According to optB86b-vdW, TiMoSe4 [P-6m2] has a N(E) within ~0.2 eV of E_F of 0.232 states/eV per atom.

According to DFT (LDA), Ti4CN3 [Cmmm] ((001)-plane biaxial strain: +1%) has a N(E) within ~0.2 eV of E_F of 0.344 states/eV per atom, a strain energy E_s of 3.740 meV atom⁻¹ and a mean biaxial stress (tension positive) of 6.433 GPa.

According to DFT (LDA), alpha-GeSe [Pnma] (-0.75% uniaxial strain along [001]) (remark: doubtful: it relaxed to a cell whose proportions differ from the given one's by over 8%) has a strain energy E_s of 0.106 meV atom⁻¹ and a longitudinal stress in uniaxial tension (+) or compression (−) of -0.174 GPa.

At the MACE-MPA-0 (machine-learned potential) level, InGa2Al2Sb5 [Imm2] ((100)-plane biaxial strain: -2%) shows a V/N of 30.2 Å³/atom.

According to DFT-PBE, TiVSi2 [Pmm2] has a N(E) within ~0.2 eV of E_F of 0.588 states/eV per atom and an average v_F of 4.457 10⁵ m/s.

At the DFT-PBE level, Ti6Fe7Cd16 [Fm-3m] shows a V/N of 18.5 Å³/atom.

At the DFT-PBEsol level, PbCaTi2O6 [R3m] ((0001)-plane biaxial strain: -2%) shows a strain energy E_s of 10.69 meV atom⁻¹ and a mean biaxial stress (tension positive) of -7.039 GPa.

At the PET-OMat-S (machine-learned potential) level, Ti2Mo5CrN8 [P3m1] ((0001)-plane biaxial strain: +1%) shows a V/N of 9.9 Å³/atom.

According to PBE0@PBE, CsHgAs3O6 [R3] has a calculated band gap E_g of 3.47 eV.

At the PET-OMat-S (machine-learned potential) level, MgAl3 [Cmmm] shows a wavenumber of the lowest-lying optical phonon at the Brillouin zone centre (negative if imaginary) of 91.31 1/cm.

At the DFT-PBEsol level, ScAlO3 [Cm] (-1.6% uniaxial strain along [100]) shows a strain energy E_s of 1.081 meV atom⁻¹ and a longitudinal stress in uniaxial tension (+) or compression (−) of -1.963 GPa.

According to PBE+U, Gd2Al3Ge4 [Cmce] has a formation energy per atom of -0.43 eV/atom.

At the LDA (VWN) level, WFe2Al [I4/mmm] shows a net magnetic moment μ of 0.00 Bohr magnetons per atom.

At the DFT (LDA) level, La2ZrTiO7 [Cmc21] shows a calculated band gap E_g of 2.95 eV.

At the HSEsol level, Ta3VSe8 [P3m1] shows a largest on-site spin moment of 1.243 Bohr magnetons.

At the DFT-PBE level, MnCdSeTe [P3m1] shows a calculated band gap E_g of 0.00 eV.

In experiments on In0.5Al0.5N (alloy, wurtzite, P63mc), the optical gap is 2.56 eV (film, sputtered on sapphire, degenerate n-type 10^20-10^21 cm-3, Burstein-Moss shifted). At the HSE06@PBE level, ordered In0.5Al0.5N [P3m1] ([0001] axis strained by +2%, remaining dimensions unchanged) shows a calculated minimum direct energy gap of 1.716 eV.

At the DFT-PBEsol level, Cs2Tl2I3Cl3 [R3m] ((0001) biaxial strain, ε_∥ = +1%, ε_⊥ = 0) shows an average nearest-neighbor distance ⟨d_NN⟩ of 2.998 Å, a minimum first-shell distance around I of 2.942 Å and a maximum distance from I to its first-shell neighbors of 3.323 Å.

At the DFT-PBEsol level, Pt4MgPb [P-6m2] (at 10 GPa) shows a V/N of 15.8 Å³/atom.

At the PET-OMat-S (machine-learned potential) level, GaB7N4Sb4 [Pmm2] (remark: doubtful: it includes the strain energy of another functional's geometry) shows a formation energy per atom of 0.29 eV/atom.

At the DFT-r2SCAN level, Ba2SrMn6O15 [C2/m] shows a net magnetic moment μ of 0.76 Bohr magnetons per atom.

In the lab, SiO2 (P42/mnm) shows a highest zone-centre phonon of 966.2 cm⁻¹ (Raman). At the PET-OMAD-S (machine-learned potential) level, β-tridymite SiO2 [P63/mmc] (remark: without LO-TO splitting) shows a highest phonon wavenumber at q = 0 (without LO–TO splitting) of 1238 1/cm.

In experiments on Si (Fd-3m), the volume is 20.02 Å³/atom (298 K, diffraction). According to GFN1-xTB (tight binding), diamond cubic Si [Fd-3m] has a V/N of 22.0 Å³/atom.

According to PET-OMat-S (machine-learned potential), Cd2AsCl [P3m1] has a V/N of 31.2 Å³/atom.

According to DFT-PBE, Mg2CuTi [P4/mmm] (P = 16 GPa) has a calculated band gap E_g of 0.00 eV.

As measured, unstrained Se (trigonal, P3121) has a highest zone-centre phonon of 237 cm⁻¹ (A1 mode, Raman scattering). At the PBE+D3(BJ) level, trigonal Se [P3221] (-2.4% biaxial strain in the (10-10) plane) (remark: without LO-TO splitting) shows a highest phonon wavenumber at q = 0 (without LO–TO splitting) of 211 1/cm.

At the DFT-PBE level, BaSr2Ru3O9 [P4/mmm] shows a net magnetic moment μ of 0.38 Bohr magnetons per atom.

At the DFT (LDA) level, K2Zn6O7 [P42/mnm] (remark: doubtful: the cells may differ in a second way, such as a distortion that only some of them made, so their differences needn't come from the stated change) shows a calculated minimum direct energy gap of 0.786 eV.

According to HSE06@PBE, KAgBr2 [P-3m1] has a calculated minimum direct energy gap of 3.677 eV.

According to GFN1-xTB (tight binding), In3P2As [Cm] ((001)-plane biaxial strain: -3%) has a strain energy E_s of 14.95 meV atom⁻¹ and a mean biaxial stress (tension positive) of -2.924 GPa.

When Ta2O5 (phase not stated) is measured, the formation enthalpy is -2050 kJ/mol (298 K). According to DFT-PBEsol, Ta2O5 [Pmm2] (remark: doubtful: it includes the strain energy of another functional's geometry) has a formation energy per atom of -2.98 eV/atom.

At the DFT-PBEsol level, BaAl2ZrO6 [R32] shows a V/N of 10.8 Å³/atom.